[PBE+D3] B3PAsSb (space group P3m1): mean atomic volume = 15 A^3/atom
[CHGNet 0.3.0 (machine-learned potential)] InGaSc2N4 (space group R3m): mean atomic volume = 14 A^3/atom
[PET-MAD-S 1.6 (machine-learned potential)] trigonal Li3Na3P2 (space group P3m1): Hill-averaged shear modulus G_H = 8.99 GPa, VRH-averaged elastic modulus E = 24.56 GPa, elastic stiffness coefficient c11 = 46.98 GPa, elastic stiffness coefficient c12 = 40.34 GPa, elastic stiffness coefficient c13 = 4.28 GPa, elastic stiffness coefficient c33 = 82.23 GPa
[DFT-PBEsol] monoclinic HgCd2MgSe4 (space group Cm): electron effective mass m* = 0.06 m_0
[rSCAN] orthorhombic ZnCdO2 (space group Cmmm) (remark: doubtful: it includes the strain energy of another functional's geometry): E_f = -1.4 eV atom⁻¹
[PBE+D3(BJ)] AsSbSTe2, atomically thin sheet, -1.5% in-plane biaxial strain: hole effective mass m_h* harmonically averaged over directions = 0.219 m_0, E_strain = 3.557 meV atom⁻¹, mean in-plane stress (σ_xx + σ_yy)/2 (negative in compression) = -1.482 N/m
[MS2] tetragonal In3Mg (space group P4/mmm), P4/mmm symmetry prior to optimization (remark: doubtful: it includes the strain energy of another functional's geometry): E_f = 0.0 eV atom⁻¹
[DFT-PBE] tetragonal Zn2SSe (space group P-4m2), +1.6% equibiaxial strain in (110): lowest q = 0 optical phonon frequency ν_opt (minus sign if imaginary) = 78.36 1/cm
[DFT-PBEsol] tetragonal PtTiSiP (space group P4/nmm): mean atomic volume = 15 A^3/atom
[EAM (force field)] trigonal Al7Ni3MoW (space group P312) (remark: doubtful: it relaxed to a cell whose proportions differ from the given one's by over 8%; without LO-TO splitting): top zone-centre optical mode = 300 1/cm
[DFT-PBE] Pt3NiSi4 (space group Pm), +1% biaxial strain in the (010) plane: DOS within ~0.2 eV of E_F = 0.291 states/eV per atom, E_strain = 2.097 meV atom⁻¹, avg. in-plane stress (+ = tension) = 2.119 GPa
[DFT-PBEsol] HfTa4NbC6 (space group P3m1), +2.4% uniaxial strain along [11-20]: cell length a = 3.166 Å, c lattice constant = 15.39 Å, mass density = 13.08 g cm⁻³, mean nearest-neighbor separation = 2.220 Å, minimum distance from Hf to its nearest neighbors = 2.263 Å, d_max from Hf to its first coordination shell = 2.298 Å
[MACE-MPA-0 (machine-learned potential)] trigonal GaBaGeH (space group P3m1), constrained to the SrGaGeH lattice: elastic stiffness coefficient c44 = 51.12 GPa, Hill-averaged Poisson ratio = 0.280, longitudinal sound velocity v_l (polycrystalline) = 4.638 km s⁻¹, shear sound speed (polycrystalline) = 2.563 km s⁻¹, elastic Debye temperature θ_D = 317.6 K
[PW91] hawleyite (cadmium sulphide), uniaxial [001] strain of +3%: calculated bandgap energy = 0.9 eV; vs expt.: unstrained CdS (cubic, F-43m): band gap 2.48 eV
[DFT-r2SCAN] full-Heusler SnCo2Ti (remark: doubtful): DOS within ~0.2 eV of E_F = 0.208 states/eV per atom, spin polarization around the Fermi energy = 99.16 %
[SevenNet-0 (machine-learned potential)] T-lanthanum cuprate (space group I4/mmm): mean atomic volume = 14 A^3/atom; vs expt.: La2CuO4 (Cmce): volume 13.58 Å³/atom (diffraction)